At the r²SCAN level, C₂OTi₆ (P4₂/mnm) shows a bulk modulus of 196 GPa. At the r²SCAN level, Li7W5O16 (Cm) shows a formation energy of -2.28 eV per atom. According to at 0 K, the Pockels tensor, BaO₃Sn₂ (C2/c) has a largest clamped Pockels coefficient r of 0.00 pm/V, a clamped n³r over the permittivity along the field in the best direction of 0.00 pm/V and a largest clamped n³r of 0.00 pm/V. At the r²SCAN level, GeNa₂Zn (Cmcm) (remark: only rough, in a semimetal) shows a ratio of the second-greatest to the greatest of the three principal plasma energies of 0.74. According to an optimally tuned hybrid (PBE-based, with a spin-orbit correction), In3AlSb4 (P-43m) has a theoretical excess of the least direct gap over the band gap, by the optimally tuned hybrid of 0.00 eV. According to r2SCAN+rVV10, the (010) surface of HfAsTe (Immm) has a surface energy of 0.75 J/m². At the r2SCANh level, Ba₂NbO₆Y (Fm3̄m) shows a theoretical least direct gap of 4.38 eV, a theoretical band gap with spin-orbit coupling of 4.35 eV, a density of 6.10 g/cm³ and an energy above competing phases of -69 meV/atom. Experiment gives it a band gap of 3.8 eV (powder, diffuse reflectance) and a density of 6.11 g/cm³. According to r²SCAN, CuGaMnSe₃ (Cc) has a net magnetic moment of 0.00 μB per atom. According to r²SCAN, Se₇Sn₅ (C2/m) has a free path beyond which half of the heat is carried at 300 K by the Boltzmann equation in r2SCAN of 5.7 nm and a share of the heat-carrying phonons' scattering that is by four-phonon collisions at 300 K by the Boltzmann equation in r2SCAN of 10.9 %. At the r²SCAN level, Ti5Si4 (P41212) shows a shear modulus of 102 GPa and a Young's modulus of 250 GPa. In the lab, it shows a Young's modulus of 241 GPa (polycrystal, nanoindentation at 50 mN). At the r2SCANh level, chalcopyrite BeP₂Si shows a theoretical least direct gap of 1.93 eV, a density of 2.47 g/cm³ and an energy above competing phases of -156 meV/atom. At the DD-r2SCANH with spin-orbit coupling level, wurtz-stannite Ag₂CdS₄Si shows a theoretical band gap of 2.64 eV. As measured, it has a band gap of 2.56 eV (powder, diffuse reflectance). According to Meep, on r2SCAN, Y2RhSi2 (C2/m) has a wire-grid extinction ratio at 193 nm of 22.8 dB and a wire-grid transmittance at 193 nm of 29 %. At the r2SCAN+U level, pyrochlore Lu₂Mn₂O₇ shows a density of 8.04 g/cm³ and an energy above competing phases of -66 meV/atom. At the r²SCAN level, In₃MgSr₄ (R3̄m) shows a volume of 34.0 Å³ per atom. At the r2SCAN+rVV10 level, the O₇Sb₃V (1̄11) surface (P1̄) shows a surface energy of 0.44 J/m².